First-principles data

compound & symmetry & system & theory & result & measured \\
\hline
marokite (Mn₂CaO₄) & - & - & HSE06 hybrid DFT & largest atomic moment 3.27 μB; magnetisation 0.00 T; lead of parallel spins over the best other order -45 meV per magnetic atom & ordered moment = 3.6 μB (orthorhombic, for Mn, 4.2 K) \\
actinium indium telluride (Ac₂InTe) & #225 & - & r²SCAN+rVV10 & magnetic moment 0.00 μB/atom & - \\
rocksaline MoMgN₂ & - & (101̄0) surface plane & r2SCAN meta-GGA & surface energy 2.64 J/m2 & - \\
bilayer ruthenate Ca₃Ru₂O₇ & - & - & r²SCAN+U & largest atomic moment 1.14 μB; magnetisation 0.00 T; lead of parallel spins over the best other order -33 meV per magnetic atom & ordered moment = 1.8 μB (for Ru, give or take 0.2, at 3.5 K, by neutron diffraction, on a single crystal) \\
Ru₅ScSr₁₈Na₆O₃₆ & #147 & - & r2SCAN meta-GGA & calculated band gap 0.00 eV & - \\
Si₂Se & #63 & - & DFT (PBEsol) & share of the equilibrium shape on its main form of face 91 %; elongation of the equilibrium shape 1.22 & - \\
lanarkite-type lead oxymolybdate & - & - & r2SCAN meta-GGA & electron self-trapping energy 0.55 eV; depth of the self-trapped electron's level 1.55 eV; self-trapping energy of an electron on a metal or metalloid 0.55 eV & - \\
zirconium titanium carbide (ZrTiC₂) & #166 & N as a dilute alloying solute & r2SCAN meta-GGA & heat of solution of N on C's site -3.31 eV; heat of solution of N on C's site at saturation -0.06 eV; change of volume by one atom of N on C's site -1.6 Å³ & - \\
Hf2CuGe4 & Cmcm & (151) surface & r2SCAN meta-GGA & surface energy 1.48 J/m2 & - \\
manganese chromium oxide (Mn₂CrO₄) & #15 & - & HSE06 hybrid DFT & calculated least direct gap 2.87 eV; density 4.93 g/cm³; energy above competing phases 10 meV/atom & - \\
In₃CuSb₂Te₂ & #42 & - & HSE06+D3 & magnetic moment 0.00 μB/atom & - \\
lanthanum scandium oxide (La₂Sc₂O₅) & #74 & (101) surface plane & r2SCAN meta-GGA & surface energy 1.10 J/m2 & - \\
PtGeSb & Pbca & - & the study of doping limits (r²SCAN, against HSE06's band edges) & n-type doping limit below the conduction-band bottom -0.15 eV; p-type doping limit above the valence-band top -0.61 eV & - \\
PuNi3-type Fe₃Gd & #166 & - & r2SCAN meta-GGA & volume 16.0 Å³/atom & volume = 15.70 Å³/atom (diffraction) \\
WAl₃₁ intermetallic & #221 & - & r2SCAN meta-GGA & volume 15.9 Å³/atom & - \\
ScAg2In & Fm-3m & - & r²SCAN+rVV10 & magnetic moment 0.00 μB/atom & - \\